Computed values

| Crystal | Space group | Case | Method | Remark | Result | expt. |
|---|---|---|---|---|---|---|
| BaPbHf2O6 | Amm2 | - | DFT-LDA | - | computed Eg 3.73 eV | - |
| Al8CoIrRh2Ru4 | #65 | - | vdW-DF-C09 | - | mean atomic volume 13.2 Å³/atom | - |
| GeSe2Sn | #26 | under uniaxial strain of +2% in the [100] direction | DFT-LDA | doubtful | average electron effective mass 0.21 m0 | - |
| stishovite (silica) | #136 | - | DFT-LDA | - | computed minimum direct band gap 5.047 eV | optical gap 8.75 eV (single crystal, 290 K, optical absorption threshold) |
| rock-salt AlP | Fm-3m | - | GFN1-xTB (tight binding) | - | incompressibility 88 GPa | AlP (F-43m): bulk modulus 95 GPa |
| SeTeZr | - | free-standing 2D crystal | r2SCAN+D3(BJ)-ATM | - | VBM depth below vacuum 5.04 eV | - |
| A15 V3Ga | Pm-3n | +1.8% shear strain between [001] and [110] | GGA-PBE | - | mean NN distance 2.464 Å; shortest V nearest-neighbour distance 2.394 Å; maximum first-shell bond length around vanadium 2.987 Å | - |
| Sn3SSe5 | P3m1 | - | rev-vdW-DF2 | - | mean atomic volume 25.7 Å³/atom | - |
| Mn2PS6V | - | free-standing 2D crystal | GGA-PBE | - | formation energy -0.47 eV atom⁻¹ | - |
| Ba2O6TaTi | #123 | - | GGA-PBE | without LO-TO splitting | highest-frequency Γ mode without LO–TO splitting 581 cm-1 | - |
| CoNi2Si6 | #71 | under biaxial strain of +1.5% in the (001) plane, other dimensions fixed | GGA-PBEsol | - | computed Eg 0.00 eV | - |
| AlN2Sc | #141 | +0.8% (001) biaxial strain | SevenNet-0 (machine-learned potential) | - | strain-induced change in total energy 1.591 meV per atom; direction-averaged in-plane stress σip (positive for tension) 3.092 GPa | - |
| MgO6Sn2Zn | #146 | - | HSE06 hybrid DFT | - | computed minimum direct band gap 3.879 eV | - |
| AlLiZn | #99 | at the lattice parameters of ZnGaAl | GGA-PBE | - | computed Eg 0.00 eV | - |
| Ti7NiSi8 | Cm | +0.8% biaxial strain in the (100) plane | GGA-PBEsol | - | mean atomic volume 14.4 Å³/atom | - |
| InN3ScY | #44 | - | MACE-MPA-0 (machine-learned potential) | - | mean atomic volume 13.1 Å³/atom | - |
| Mg3O4Zn | #65 | - | PET-OMAD-S (machine-learned potential) | - | mean atomic volume 9.5 Å³/atom | - |
| AsGa5P4 | #8 | - | AM05 | - | formation energy -0.39 eV atom⁻¹ | - |
| lithium gallium telluride (LiGaTe2) | #123 | - | GGA-PBEsol | - | DOS near EF (about ±0.4 eV) 0.416 states/eV per atom | - |
| S3TeTiW | #156 | - | r2SCAN meta-GGA | - | net magnetization 0.13 μ_B/atom | - |
| AuFeO7V2 | #5 | - | GGA-PBE | - | formation energy -1.70 eV atom⁻¹ | - |
| AgCrP2Se6 | - | sheet, +3.6% uniaxial strain in its plane, at right angles to a shortest lattice vector | HSE06 hybrid DFT | - | computed Eg 1.75 eV | - |
| ZnSiN2 | P-6m2 | - | MACE-MPA-0 (machine-learned potential) | - | mean atomic volume 10.5 Å³/atom | - |
| RuSi2 | #225 | - | GGA-PBEsol | without LO-TO splitting | highest-frequency Γ mode without LO–TO splitting 270 cm-1 | - |
| tungsten triselenide (WSe3) | #191 | - | HSE06 hybrid DFT | - | computed Eg 0.00 eV | - |
| HgPbSSe | #187 | - | PBE+D3(BJ) | - | formation energy -0.15 eV atom⁻¹ | - |
| antifluorite potassium hexachloroplatinate | - | - | TPSS | - | average electron effective mass 0.84 m0 | - |
| C5Ge3 | #215 | at the lattice parameters of Si3C5 | PET-OMAD-S (machine-learned potential) | - | lowest optical phonon frequency at Γ (imaginary shown as negative) 227.4 cm-1 | - |
| O4TeZn | #13 | - | HSE06@PBE | - | computed Eg 2.32 eV | - |
| GeZr2O6 | C2 | +1% uniaxial strain along [001] | HSE06@PBE | - | computed minimum direct band gap 6.248 eV | - |
| ScAlSb2 | P4/mmm | - | GGA-PBEsol | - | volumetric mass density 5.404 g cm⁻³; mean NN distance 2.858 Å; a-axis length 4.042 Å; unit-cell parameter c 5.931 Å; average distance from the Sb site to its 6 nearest neighbors 2.894 Å | - |
| In3GaTe4 | I422 | +3% biaxial strain in the (110) plane, other dimensions held | GGA-PBEsol | - | strain-induced change in total energy 10.94 meV per atom; direction-averaged in-plane stress σip (positive for tension) 1.825 GPa | - |